{"formula": "Co₂Pd₃Pt₃", "sg": "Fmmm", "xc": "r2SCAN", "remark": "not the ground state", "density [g/cm³]": 14.83, "mean distance to the nearest neighbour [Å]": 2.709, "lattice constant a [Å]": 7.653, "lattice constant b [Å]": 7.670, "lattice constant c [Å]": 7.802, "mean distance from the Co site to its 12 nearest neighbours [Å]": 2.725}
{"formula": "InGa2", "sg": "I4/mmm", "xc": "PET-OMat-S (machine-learned potential)", "volume [Å³/atom]": 22.2}
{"formula": "Zr3PdNi3As4", "sg": "Pm", "xc": "PBEsol", "density of states within about 0.4 eV of the Fermi level [states/eV per atom]": 0.390}
{"formula": "Ba2IrCuAl4", "sg": "Amm2", "case": "+2.4% biaxial strain in the (100) plane, other dimensions held", "xc": "PBEsol", "density of states within about 0.2 eV of the Fermi level [states/eV per atom]": 0.582, "energy relative to the unstrained cell [meV/atom]": 9.783, "mean in-plane stress, positive in tension [GPa]": 2.791}
{"formula": "Ca₈BiSbTe₄Br₂", "sg": "C222", "xc": "HSE06", "theoretical smallest direct gap [eV]": 1.194, "hole mass (harmonic mean over directions) [m_e]": 0.337}
{"formula": "NbWCu2Rh2", "sg": "Imm2", "xc": "r2SCAN", "formation energy [eV/atom]": 0.05}
{"formula": "BaO₆Br₂", "sg": "C2/c", "xc": "AM05", "formation energy [eV/atom]": -0.79, "experiment": "formation enthalpy -752.7 kJ/mol (compiled standard thermochemical table)"}
{"formula": "Ir₇Pt", "sg": "Fmm2", "case": "+3% strain applied along the [001] axis", "xc": "r2SCAN", "density of states within about 0.2 eV of the Fermi level [states/eV per atom]": 1.321, "energy relative to the unstrained cell [meV/atom]": 17.14, "uniaxial stress, positive in tension [GPa]": 11.92}
{"formula": "C₂H₂N₂S₂", "sg": "Pbca", "xc": "HISS", "theoretical band gap [eV]": 4.27}
{"formula": "VS", "sg": "I41md", "case": "on the lattice of NbS", "xc": "PBEsol+DMFT", "largest lasting moment of a d shell in the paramagnet [μB]": 1.030, "largest instantaneous moment of a d shell [μB]": 2.196, "mass enhancement of the quasiparticles": 2.100}
{"formula": "Ti₂IrPtNi₂Al₂", "sg": "P4̄m2", "xc": "SOGGA", "volume [Å³/atom]": 13.5}
{"formula": "ThTeF₂", "sg": "Pmmn", "xc": "SCAN", "remark": "doubtful", "hole mass (harmonic mean over directions) [m_e]": 0.467}
{"formula": "Zn₄PbTe₅", "sg": "R3̄m", "xc": "HISS", "theoretical band gap [eV]": 0.00}
{"formula": "β-MnB", "case": "moments aligned ↑↑↓↓", "xc": "PBEsol", "theoretical band gap [eV]": 0.00, "experiment": "MnB (Pnma): band gap 0 eV (a metal, no gap)"}
{"formula": "Nb₃VAu₂", "sg": "C2/m", "xc": "PBEsol", "formation energy [eV/atom]": -0.11}
{"formula": "Y₃MnAl₃SiGe", "sg": "P6̄", "case": "alternating spin-up and spin-down (101̄0) planes", "xc": "HISS", "magnetic moment [μB/atom]": 0.00}